ordered Hg0.2Zn0.8Te in #160 (pressure: 1.5 GPa) was studied in hybrid DFT (HSE06), where its lattice constant a equals 4.356 Å, its lattice constant c equals 53.52 Å, its density equals 6.230 g/cm³, its mean distance to the nearest neighbour equals 2.650 Å, its shortest distance from Zn to its first shell of neighbours equals 2.628 Å and its longest distance from Zn to its first shell of neighbours equals 2.655 Å. Within r²SCAN+rVV10, MnS2 (manganese disulfide) in #166 is found to have a lattice constant a of 3.349 Å, a lattice constant c of 18.61 Å, a density of 3.281 g/cm³, a mean distance to the nearest neighbour of 2.336 Å, a shortest distance from S to its first shell of neighbours of 2.336 Å and a longest distance from S to its first shell of neighbours of 2.336 Å. As measured, MnS2 (hauerite, Pa-3) has a density of 3.5 g/cm³. Within DFT (r2SCAN), In4SSe in C2/m (+1% biaxial strain in the (001) plane) is found to have a lattice constant a of 13.23 Å, a lattice constant b of 4.124 Å, a lattice constant c of 7.020 Å, a density of 5.903 g/cm³, a mean distance to the nearest neighbour of 2.868 Å and a shortest distance from Se to its first shell of neighbours of 2.928 Å. Within hybrid DFT (HSE06), CaMnF6 in #148 (-3% axial strain in the [0001] direction) is found to have a lattice constant a of 5.641 Å, a lattice constant c of 13.64 Å, a density of 2.771 g/cm³, a mean distance to the nearest neighbour of 1.856 Å, a shortest distance from Ca to its first shell of neighbours of 2.260 Å and a longest distance from Ca to its first shell of neighbours of 2.260 Å. Experimentally, unstrained CaMnF6 (LiSbF6 type, R-3) has a = 5.21, c = 14.13 Å and a density of 3.07 g/cm³ (powder, X-ray density). Ba2Mn3As2O2 in #119 was studied in DFT (r2SCAN), where its lattice constant a equals 4.207 Å, its lattice constant c equals 19.96 Å, its density equals 5.838 g/cm³ and its mean distance to the nearest neighbour equals 2.453 Å. Within rVV10, Sn2BiSbS5 in R3m is found to have a lattice constant a of 4.050 Å, a lattice constant c of 50.59 Å, a density of 5.050 g/cm³ and a mean distance to the nearest neighbour of 2.756 Å. Within DFT (r2SCAN), CdSn2Se2Te in #156 (-1.5% isotropic strain within the (0001) plane) is found to have a lattice constant a of 4.223 Å, a lattice constant c of 10.60 Å, a density of 6.444 g/cm³, a mean distance to the nearest neighbour of 2.940 Å, a shortest distance from Sn to its first shell of neighbours of 2.938 Å and a longest distance from Sn to its first shell of neighbours of 3.091 Å. Rh3Zn2Sb in #164 was studied in DFT (r2SCAN), where its lattice constant a equals 4.343 Å, its lattice constant c equals 5.328 Å, its density equals 10.71 g/cm³, its mean distance to the nearest neighbour equals 2.590 Å, its shortest distance from Sb to its first shell of neighbours equals 2.647 Å and its longest distance from Sb to its first shell of neighbours equals 2.664 Å. Y4FeRuNi2 in #139 (-0.75% isotropic strain within the (110) plane) was studied in DFT (r2SCAN), where its lattice constant a equals 4.782 Å, its lattice constant c equals 13.21 Å, its density equals 6.926 g/cm³, its mean distance to the nearest neighbour equals 2.897 Å, its shortest distance from Fe to its first shell of neighbours equals 2.896 Å and its longest distance from Fe to its first shell of neighbours equals 2.896 Å. T′-phase lanthanum cuprate (+3% isotropic strain within the (110) plane) was studied in DFT (r2SCAN), where its lattice constant a equals 4.024 Å, its lattice constant c equals 13.00 Å, its density equals 6.401 g/cm³, its mean distance to the nearest neighbour equals 2.232 Å, its shortest distance from Cu to its first shell of neighbours equals 2.012 Å and its longest distance from Cu to its first shell of neighbours equals 2.012 Å. Measurements on unstrained La2CuO4 (Cmce) find a density of 7.03 g/cm³ (single crystal, annealed in N2). Measurements on unstrained La2CuO4 (K2NiF4 type, I4/mmm) find a = 3.77, c = 13.25 Å. Within hybrid DFT (HSE06), Ba2SnPbO6 in #12 (+2% axial strain in the [100] direction) is found to have a lattice constant a of 10.47 Å, a lattice constant b of 5.898 Å, a lattice constant c of 5.973 Å, a density of 7.764 g/cm³, a mean distance to the nearest neighbour of 2.211 Å and a shortest distance from Ba to its first shell of neighbours of 2.738 Å. Within DFT (r2SCAN), PtPd3Mn4 in #139 is found to have a lattice constant a of 4.091 Å, a lattice constant c of 14.19 Å, a density of 10.26 g/cm³, a mean distance to the nearest neighbour of 2.705 Å, a shortest distance from Mn to its first shell of neighbours of 2.705 Å and a longest distance from Mn to its first shell of neighbours of 2.893 Å. CoC2N2S2 in #12 was studied in r²SCAN+rVV10, where its lattice constant a equals 10.53 Å, its lattice constant b equals 3.683 Å, its lattice constant c equals 6.030 Å, its density equals 2.577 g/cm³, its mean distance to the nearest neighbour equals 1.417 Å and its β of the conventional cell equals 105.1 °. In the lab, it shows a = 10.612, b = 3.709, c = 6.14 Å (1.5 K, neutron powder diffraction, on the paper's own axes) and a density of 1.955 g/cm³. Within DFT (r2SCAN), B3As2Sb in #156 is found to have a lattice constant a of 3.502 Å, a lattice constant c of 8.586 Å, a density of 5.537 g/cm³, a mean distance to the nearest neighbour of 2.095 Å, a shortest distance from As to its first shell of neighbours of 2.053 Å and a longest distance from As to its first shell of neighbours of 2.130 Å. Within DFT (r2SCAN), ordered GaP0.5As0.5 in #166 is found to have a lattice constant a of 3.926 Å, a lattice constant c of 39.05 Å, a density of 4.690 g/cm³ and a mean distance to the nearest neighbour of 2.377 Å. Within r²SCAN+rVV10, WOCl4 in I4 is found to have a lattice constant a of 8.429 Å, a lattice constant c of 3.900 Å, a density of 4.094 g/cm³ and a mean distance to the nearest neighbour of 2.105 Å. Measurements on it find a = 8.48, c = 3.99 Å and a density of 3.95 g/cm³ (tetragonal).